Calculated properties

Within DFT (PBEsol), Li4HF3 in Pm-3m (+0.75% shear strain between [110] and [001]) is found to have a static dielectric constant of 9.9. Al2SiS in I-42d was studied in DFT (PBEsol) (remark: without LO-TO splitting), where its highest Γ-point phonon frequency equals 466 cm^-1. TaCu2Al in Cmmm was studied in hybrid DFT (HSE06), where its average volume per atom equals 14.0 Å^3/atom. Ba2OsBiO6 in R-3 (-1.5% uniaxial strain along [1-100]) was studied in MACE-MPA-0 (machine-learned potential) (remark: not the ground state; doubtful: the cells may differ in a second way, such as a distortion that only some of them made, so their differences needn't come from the stated change), where its strain energy Es equals -0.001 meV atom⁻¹ and its axial stress under uniaxial loading (tensile positive) equals -0.008 GPa. AgAlSiTeSe3 in P1 was studied in DFT (PBEsol), where its ε∞ (isotropic average) equals 8.328 and its directionally averaged long-wavelength refractive index equals 2.886. TaTi2N3 in P31m was studied in PET-OMAD-S (machine-learned potential), where its incompressibility equals 215 GPa. Ta2Nb4AsP5 in Cm was studied in DFT (r2SCAN), where its a-axis lattice constant equals 11.97 Å, its b-axis lattice constant equals 3.345 Å, its length of lattice vector c equals 10.09 Å, its density equals 8.254 g/cm^3, its average nearest-neighbor distance equals 2.541 Å and its cell angle beta (conventional cell) equals 106.3 deg. Within rMS-RPBEl, CuAgZnSiSTe3 in P1 is found to have an E_f of -0.18 eV/atom. Within PET-MAD-S 1.6 (machine-learned potential), Sn2GeSi2 in R-3m is found to have a lowest zone-centre optic mode frequency (negative when imaginary) of 32.17 cm^-1. Within DFT (r2SCAN), orthorhombic lanthanum indium oxide (-2.25% uniaxial strain along [100]) is found to have an a-axis lattice constant of 5.816 Å, a b-axis lattice constant of 8.316 Å, a length of lattice vector c of 5.782 Å, a density of 7.166 g/cm^3, an average nearest-neighbor distance of 2.205 Å and a shortest O–X distance (X in the first shell) of 2.151 Å. Experimentally, LaInO3 (Pnma) has a = 5.933, b = 8.22, c = 5.712 Å (powder XRD, on the paper's own axes). Within DFT-LDA, Y2PtCd in Fm-3m is found to have a near-Fermi-level density of states (DOS, window half-width ≈ 0.2 eV) of 0.561 states/eV per atom and a ⟨vF⟩ of 4.594 10⁵ m/s. Within hybrid DFT (HSE06), delafossite copper aluminum dioxide in R-3m (+1.5% biaxial strain in the (10-10) plane, other dimensions held) is found to have a calculated minimum vertical band gap of 4.028 eV. Within PET-OMAD-S (machine-learned potential), Ta2WMo in F-43m (remark: without LO-TO splitting) is found to have a highest Γ-point phonon frequency of 221 cm^-1. Within DFT-LDA, AuAgIn3Sn in Pmm2 (at 3 GPa) is found to have a calculated bandgap energy of 0.00 eV. Within MACE-MPA-0 (machine-learned potential), Ba2HfZrP4 in P2/m is found to have an average volume per atom of 24.9 Å^3/atom. MgSiN2 in R-3m was studied in DFT (r2SCAN), where its average volume per atom equals 13.2 Å^3/atom. Be2Sn2PAs3 in C2 (+3% biaxial strain in the (001) plane, other dimensions held) was studied in DFT (PBEsol) (remark: without LO-TO splitting), where its highest Γ-point phonon frequency equals 497 cm^-1. Within DFT (r2SCAN), CuAgGeS2Te in Cm (+1.5% biaxial strain in the (010) plane) is found to have a strain energy Es of 3.537 meV atom⁻¹ and an average in-plane stress (σxx + σyy)/2 (tensile > 0) of 1.626 GPa. Within r2SCAN+rVV10, CaCo3ZnAl in P2/m is found to have an E_f of -0.12 eV/atom. Within BEEF-vdW, B19 TiPd (+2.4% biaxial strain in the (100) plane, other dimensions held) is found to have a near-Fermi-level density of states (DOS, window half-width ≈ 0.2 eV) of 1.386 states/eV per atom, a ⟨vF⟩ of 2.569 10⁵ m/s, a strain energy Es of 16.14 meV atom⁻¹ and an average in-plane stress (σxx + σyy)/2 (tensile > 0) of 6.758 GPa. Within DD-RSH-CAM, MgGa2Se2Te2 in C2 (+2% biaxial strain in the (100) plane, other dimensions held) is found to have a calculated bandgap energy of 2.51 eV. In2Sc3P3N2 in C2/m was studied in PET-OMAD-S (machine-learned potential), where its E_f equals -0.81 eV/atom. Within DFT (PBEsol), Be3ZnTe4 in P-43m is found to have a calculated bandgap energy of 1.81 eV. Within DFT (r2SCAN), Fe4Al3GaGe4 in I4mm is found to have a lowest zone-centre optic mode frequency (negative when imaginary) of 124.8 cm^-1. Within DFT (PBEsol), AuAlTe2 in R-3m is found to have an average volume per atom of 29.1 Å^3/atom. Mo3Rh in P6_3/mmc (on the lattice of Ru3Rh) was studied in DFT (r2SCAN), where its average nearest-neighbor distance equals 2.639 Å and its average of the 12 shortest interatomic distances from the Mo site equals 2.673 Å. Y2ZrN3 in P-3m1 (at 8 GPa) was studied in DFT (r2SCAN), where its average volume per atom equals 13.1 Å^3/atom. Within DFT (r2SCAN), MoW3Ir2Ni2 in Fmm2 is found to have a mean separation ⟨d⟩ between tungsten and its 12 closest neighbors of 2.708 Å. Within hybrid DFT (HSE06), SrCuCl4 in I4/mcm (remark: not the ground state) is found to have an E_f of -1.66 eV/atom. C11b Zr2Pd was studied in DFT (r2SCAN) (remark: without LO-TO splitting), where its highest Γ-point phonon frequency equals 231 cm^-1. Ta4CoSi in I422 was studied in hybrid DFT (HSE06), where its near-Fermi-level density of states (DOS, window half-width ≈ 0.2 eV) equals 0.711 states/eV per atom. Within DFT (r2SCAN), rutile molybdenum(IV) oxide (+3.6% shear strain between [110] and [001]) is found to have an average nearest-neighbor distance of 1.998 Å, a shortest O–X distance (X in the first shell) of 1.997 Å and a longest O bond length in the first coordination shell of 2.061 Å.